With DFT (r2SCAN), we obtain for rhombohedral In2BiSe (space group No. 166) a lowest optical phonon at the zone centre (negative if imaginary) of 67.69 cm⁻¹.
With DFT-PBEsol, we obtain for Nb4C2SnS (space group P-6m2) a density of states within about 0.2 eV of the Fermi level of 0.448 states/eV per atom, a shear modulus (Hill average) of 98.21 GPa, a Young's modulus (Hill average) of 251.6 GPa, an elastic constant C11 of 307.1 GPa, an elastic constant C12 of 108.2 GPa and an elastic constant C13 of 147.0 GPa.
Calculations on hexagonal TiTaNb4N6 (space group No. 187) with GAM yield a formation energy of -0.56 eV per atom.
With DFT-PBEsol, we obtain for trigonal Zn5S4Te (space group No. 156) a bulk modulus of 70 GPa.
Calculations on MgCd3S2TeSe (space group Cm) with DFT-PBEsol (remark: doubtful) yield a static dielectric constant of 9.8.
With hybrid DFT (HSE06), we obtain for cubic Laves phase TaCr2 (+0.75% biaxial strain in the (111) plane) (remark: without LO-TO splitting) a highest zone-center phonon frequency of 411 cm⁻¹.
With DFT (r2SCAN), we obtain for A-lanthanum oxide (-3% uniaxial strain along [11-20]) a volume of 16.4 Å³ per atom. Measurements on unstrained La2O3 (Ia-3) find a volume of 18.62 Å³/atom (diffraction).
Calculations on monoclinic Ga4Al2AsP5 (space group No. 8) with hybrid DFT (HSE06) (remark: doubtful: it includes the strain energy of another functional's geometry) yield an energy of mixing from Ga2AlP3 and Ga2AlAs3 in the Cmc21 structure of 5.840 meV/atom.
Calculations on trigonal MgZnSe2 (space group No. 156) (-2% uniaxial strain along [0001]) with SCAN yield a computed smallest direct gap of 2.127 eV.
Calculations on tetragonal ZnPt5P (space group No. 123) with DFT (r2SCAN) yield a density of 16.96 g/cm³, a mean distance to the nearest neighbour of 2.519 Å, a lattice constant a of 3.888 Å, a lattice constant c of 6.945 Å and a mean distance from the Zn site to its 12 nearest neighbours of 2.785 Å.
With B1WC, we obtain for HfOS (space group P4/nmm) a computed smallest direct gap of 1.984 eV.
With LAK, we obtain for tetragonal Pd3In2 (space group No. 139) (on the lattice of Pd3Al2) a density of states within about 0.2 eV of the Fermi level of 0.291 states/eV per atom.
Calculations on rhombohedral CdHg2Zn2Se5 (space group No. 160) (+1.2% biaxial strain in the (0001) plane) with Stillinger-Weber (force field) (remark: without LO-TO splitting) yield a highest zone-center phonon frequency of 313 cm⁻¹.
Calculations on tetragonal CaAgSi3 (space group No. 107) with DFT-PBEsol yield a density of states within about 0.2 eV of the Fermi level of 0.220 states/eV per atom, a Drude plasma energy (mean over directions) of 5.565 eV, a Drude plasma energy (in the basal plane) of 6.566 eV, a Drude plasma energy (along c) of 2.587 eV, a resistivity times mean free path, ρλ (mean over directions) of 16.75 10⁻¹⁶ Ω m² and a resistivity times mean free path, ρλ (in the basal plane) of 12.45 10⁻¹⁶ Ω m².
With MACE-MPA-0 (machine-learned potential), we obtain for tetragonal GdSc4 (space group No. 139) (remark: not the ground state) a volume of 26.2 Å³ per atom.
With rVV10, we obtain for tetragonal CoNi2Ga (space group No. 123) a volume of 11.7 Å³ per atom.